Simulation summary

Within mBJ, SiO<sub>2</sub> (space group Pnma) is found to have a computed band gap of 7.67 eV. Measurements on SiO2 (amorphous, fused silica) find a band gap of 9.0 eV (298 K).

HfRuCoAl (space group F-43m) was studied in HSE (remark: doubtful), where its computed band gap equals 0.59 eV.

Al<sub>2</sub>AsSb (space group Pmm2) was studied in HSE, where its computed band gap equals 1.22 eV.

Within r²SCAN, Sr<sub>2</sub>MgZn (space group P4/mmm) (+2.25% shear strain between [100] and [001]) is found to have a computed band gap of 0.00 eV.

Within GGA-PBEsol, VMoIrCu (space group Pmmm) is found to have a computed band gap of 0.00 eV.

Within HSE12s, SrCu2O3 (space group Cmmm) is found to have a computed band gap of 0.00 eV.

Within GGA-PBEsol, Rb2LiSb (space group F-43m) is found to have a computed band gap of 1.01 eV.

Within HSE, Ag7Si (space group Fm-3m) is found to have a computed band gap of 0.00 eV.

YCO (space group C2/m) was studied in DD-RSH-CAM, where its computed band gap equals 5.15 eV.

Within rev-vdW-DF2, GeCl<sub>2</sub> (space group Pnma) is found to have a computed band gap of 1.05 eV.

Within DD-RSH-CAM, Ga<sub>3</sub>PO<sub>7</sub> (space group R3m) is found to have a computed band gap of 7.57 eV.

Pb<sub>2</sub>SeTe (space group P4/nmm) (+0.8% biaxial strain in the (001) plane) was studied in HISS, where its computed band gap equals 0.94 eV. When unstrained PbSe0.5Te0.5 (alloy, Fm-3m) is measured, the band gap is 0.3 eV (300 K, optical gap).

Within HSE, NaAgCdGeSe<sub>4</sub> (space group I-4) (-0.5% uniaxial strain along [100]) is found to have a computed band gap of 1.84 eV.

Pb<sub>2</sub>Cd<sub>2</sub>S<sub>3</sub>Se (space group R-3m) (+1.2% shear strain between [1-100] and [0001]) was studied in DSH+SOC, where its computed band gap equals 0.82 eV.

Within GGA-PBEsol, NaRbS (space group P4<sub>2</sub>/mmc) is found to have a computed band gap of 1.49 eV.

WMo<sub>2</sub>S<sub>2</sub>Se<sub>4</sub> (space group Cm) was studied in HSE06+D3(BJ), where its computed band gap equals 1.24 eV.

Ge<sub>2</sub>MgSe<sub>2</sub>Te (space group Immm) was studied in HISS+SOC, where its computed band gap equals 0.63 eV.

Within HISS+SOC, MgInNO (space group Pmc21) is found to have a computed band gap of 2.60 eV.

Al<sub>2</sub>NP (space group Pmn2<sub>1</sub>) (+3% biaxial strain in the (001) plane) was studied in GW (G₀W₀@r2SCAN), where its computed band gap equals 1.42 eV.

Within DD-r2SCANH, Cs<sub>3</sub>TaS<sub>2</sub>Se<sub>2</sub> (space group Fmm2) (+1% biaxial strain in the (001) plane) is found to have a computed band gap of 4.59 eV.

Within GGA-PBEsol, Ta<sub>2</sub>Au (space group I4/mcm) is found to have a computed band gap of 0.00 eV.

B<sub>2</sub>NP (space group P-4m2) (at 4 GPa) was studied in LAK, where its computed band gap equals 1.81 eV.

Within HSE, BaPdAs (space group P-6m2) is found to have a computed band gap of 0.00 eV.

Within GGA-PBEsol, Pt<sub>6</sub>CdAg<sub>3</sub> (space group Pm) (+1.5% biaxial strain in the (010) plane) is found to have a computed band gap of 0.00 eV.

In<sub>2</sub>Ge<sub>2</sub>Ga<sub>2</sub>TeSe<sub>5</sub> (space group Amm2) was studied in HISS, where its computed band gap equals 0.00 eV.

Hf3RuN4 (space group Cmmm) (on the lattice of Hf3TiN4) was studied in HSE, where its computed band gap equals 0.00 eV.

Within LDA, zinc-blende ZnSe (space group F-43m) (-1.5% uniaxial strain along [111]) is found to have a computed band gap of 1.00 eV. Experimentally, unstrained ZnSe (F-43m) has a band gap of 2.67 eV (300 K, direct).

Within SCAN0, TiAs<sub>2</sub>O<sub>6</sub>Br<sub>2</sub> (space group P-3) (remark: doubtful: the cells may differ in a second way, such as a distortion that only some of them made, so their differences needn't come from the stated change) is found to have a computed band gap of 3.57 eV.

Ga<sub>2</sub>NP (space group R3m) was studied in GGA-PBEsol, where its computed band gap equals 0.00 eV.

BaSrMgTeO<sub>6</sub> (space group Cm) was studied in HSE (remark: doubtful), where its computed band gap equals 4.30 eV.

CaLaPtCu (space group Amm2) was studied in r2SCAN+rVV10, where its computed band gap equals 0.00 eV.

Sn<sub>2</sub>Ge<sub>2</sub>S<sub>2</sub>TeSe (space group Pm) was studied in HSE, where its computed band gap equals 1.22 eV.